Simulation summary

| crystal | symmetry | case | functional | remark | result | lab value |
|---|---|---|---|---|---|---|
| MnFe3 | Pm-3m | - | GGA-PBEsol | doubtful | lowest optical phonon at the zone centre (negative if imaginary) 155.8 cm⁻¹ | - |
| lithium copper manganese oxide (Li2CuMn3O8) | R-3m | - | r²SCAN | - | largest spin moment on one atom 2.870 μB | - |
| intermetallic MoCo2 | Fd-3m | uniaxially strained by -0.75% along [001] | EAM (force field) | - | energy relative to the unstrained cell 0.337 meV/atom; uniaxial stress, positive in tension -1.100 GPa | - |
| magnesium zinc oxide (Mg3Zn2O5) | R-3m | - | DFT-LDA | doubtful: it includes the strain energy of another functional's geometry | formation energy -2.57 eV per atom | - |
| Cd7S5Se2 | R3m | - | GGA-PBE | - | hole mass (harmonic mean over directions) 0.307 m_e | - |
| Ga2AsCl | Pmn21 | +2% biaxial strain in the (001) plane | r²SCAN | - | lowest optical phonon at the zone centre (negative if imaginary) 43.61 cm⁻¹ | - |
| gallium aluminum nitride (GaAl3N4) | Pm | Pm-type order, 33% pairs of dissimilar atoms | HSE06@PBE | - | theoretical band gap 4.87 eV | Al0.75Ga0.25N (alloy, wurtzite, P63mc): band gap = 5.25 eV (film, 300 K, deep-UV photoluminescence) |
| HgMg2SeTe2 | P3m1 | - | GW (G0W0 from PBE) | - | theoretical smallest direct gap 0.886 eV | - |
| Zn2SSe | P3m1 | - | CHGNet 0.3.0+D3(BJ) (machine-learned potential) | without LO-TO splitting | highest zone-center phonon 281 cm⁻¹ | - |
| scandium lead tantalum oxide (ScPb2TaO6) | Pmm2 | - | GGA-PBEsol | - | lowest optical phonon at the zone centre (negative if imaginary) -80.58 cm⁻¹; mean electronic relative permittivity 6.431; long-wavelength refractive index (mean over directions) 2.536 | ScPb2TaO6 (perovskite): refractive index = 2.443 (single crystal, at 700 nm, prism critical angle) |
| Mo2SSe3 | - | nanosheet, uniaxial ε = +1% along the shortest lattice translation | RPBE | doubtful | electron affinity 3.84 eV | - |
| beta-Si3N4 | - | (0001) in-plane biaxial strain of +2.25% | GFN1-xTB (tight binding) | - | electron effective mass 1.23 electron masses | Si3N4 (amorphous): electron mass = 0.5 m_e (film, approximate value) |